First-principles data

Q: What does PBE+D3(BJ) give for MoWS2Se2 in P3m1?
A: The volume is 19 A^3/atom.

Q: What does DFT-PBE give for orthorhombic CSiZr2 in Pmmn (external pressure of 3 GPa)?
A: The volume is 16 A^3/atom.

Task: estimate the PBE+D3(BJ) result for TiPt3SSe7 in Pm (at 1 GPa).
Answer: volume 20 A^3/atom

Q: What does PET-MAD-S 1.6 (machine-learned potential) give for cubic C3Hf4N in Pm-3m?
A: The volume is 12 A^3/atom.

Task: estimate the DFT-PBE result for tetragonal MgO4SnZn2 in P-42m (uniaxial strain ∥ [001]: +0.8%).
Answer: volume 14 A^3/atom

Q: What does PET-OMat-S (machine-learned potential) give for spinel Al2CdS4 in Fd-3m?
A: The volume is 20 A^3/atom.
When Al2CdS4 (I-4) is measured, the volume is 22.82 Å³/atom (diffraction).

Q: What does DFT-PBE give for tetragonal CHfNTi in P4/mmm (under biaxial strain of +1% in the (001) plane)?
A: The volume is 11 A^3/atom.

Q: What does AM05 give for spinel N4Si3?
A: The volume is 8 A^3/atom.
When N4Si3 (P63/m) is measured, the volume is 10.39 Å³/atom (150 K, diffraction).

Q: What does MACE-MPA-0 (machine-learned potential) give for rhombohedral Cu7InO4 in R-3m (external pressure of 8 GPa)?
A: The volume is 13 A^3/atom.

Task: estimate the DFT-PBE result for hexagonal CuTi in P-6m2.
Answer: volume 14 A^3/atom
Experimentally, CuTi (P4/mmm) has a volume of 14.08 Å³/atom (diffraction).

Task: estimate the DFT-PBE result for trigonal AlGa4N6Y in P3m1.
Answer: volume 13 A^3/atom

Task: estimate the DFT-PBEsol result for trigonal GaIn2Sb3 in P3m1.
Answer: volume 33 A^3/atom